Simulation summary

| compound | symmetry | system | functional | remark | result | measured |
|---|---|---|---|---|---|---|
| AgInI$_2$ | - | two-dimensional (2D) nanosheet, -1.6% uniaxial strain along the shortest lattice vector | LAK | doubtful: the k-points may have missed a band edge, or a crossing of bands | mean electron mass 0.57 electron masses | - |
| Mg$_2$ZnCl$_6$ | #12 | -2% (001) biaxial strain | MACE-MPA-0+D3(BJ) (machine-learned potential) | - | volume 21.1 Å³ per atom | - |
| Pd$_2$In | #194 | - | revTPSS | - | density of states within about 0.2 eV of the Fermi level 0.365 states/eV per atom | - |
| ordered Si$_{0.5}$Ge$_{0.5}$ | #8 | under uniaxial strain of -3% in the [100] direction | GFN1-xTB (tight binding) | - | volume 24.5 Å³ per atom | - |
| Ba$_2$TiVS$_6$ | #164 | - | PBEsol | - | volume 21.4 Å³ per atom | - |
| TaS$_2$ | - | two-dimensional (2D) nanosheet | PBE | - | work function 5.94 eV | - |
| NiWO$_4$ | #13 | -1.5% (001) biaxial strain | PBE | - | largest spin moment on one atom 1.541 μB; energy relative to the unstrained cell 4.559 meV/atom; mean in-plane stress, positive in tension -4.229 GPa | unstrained NiWO4 (P2/c): ordered moment = 2.25 μB (single crystal, for Ni, single-crystal neutron diffraction) |
| Sc$_2$VN$_3$ | #164 | - | r2SCAN | - | density of states within about 0.2 eV of the Fermi level 0.259 states/eV per atom | - |
| WMoNbO$_9$ | #99 | at the lattice parameters of WMoIrO$_9$ | PBEsol | - | density of states within about 0.4 eV of the Fermi level 0.318 states/eV per atom | - |
| delta-TaN | #225 | - | PBEsol | - | energy of formation -1.07 eV per atom | TaN (hexagonal): formation enthalpy = -251 kJ/mol (298 K) |
| Nb3Mo3C4 | P4mm | at 5 GPa | r2SCAN | - | change in volume -1.758 % | - |
| Ta$_2$CoCu | #123 | - | AM05 | - | density of states within about 0.2 eV of the Fermi level 0.908 states/eV per atom; mean Fermi velocity 4.169 10⁵ m/s | - |